With GGA-PBEsol, we obtain for ordered Ta0.5Nb0.5Pt4 in P4/m, tetragonal a bulk modulus of 283 GPa.
With DFT-LDA, we obtain for GaAlN2 in P-4m2 a volume of 10.7 Å³/atom.
With rSCAN, we obtain for BaSi2 in P6/mmm (-2% biaxial strain in the (11-20) plane) a density of states within about 0.2 eV of the Fermi level of 0.564 states/eV per atom and a mean Fermi velocity of 5.817 10⁵ m/s.
Calculations on Al3Ta4 in P6/mmm, hexagonal with HSE yield a formation energy of -0.27 eV/atom.
Calculations on BiLu2AsO8 in C2, monoclinic (-2.4% biaxial strain in the (001) plane) with r²SCAN+rVV10 yield an energy relative to the unstrained cell of 11.88 meV/atom and a mean in-plane stress, positive in tension of -6.935 GPa.
Calculations on Li3PO4 in I-42m, tetragonal with AM05 (remark: without LO-TO splitting) yield a highest zone-center phonon frequency of 975 cm-1. In experiments on Li3PO4 (Pnma), the highest zone-centre phonon is 1153 cm⁻¹ (powder, infrared absorption).
With GW (G0W0 from HSE06), we obtain for TlCdCsCl6 in P312, trigonal a calculated band gap of 5.32 eV.
Calculations on Ti2BiNaO6 in R3, rhombohedral with HSE yield a calculated smallest direct gap of 4.276 eV. Experiment gives Bi0.5Na0.5TiO3 (rhombohedral perovskite, R3c) a band gap of 3.07 eV (powder, UV-vis absorption).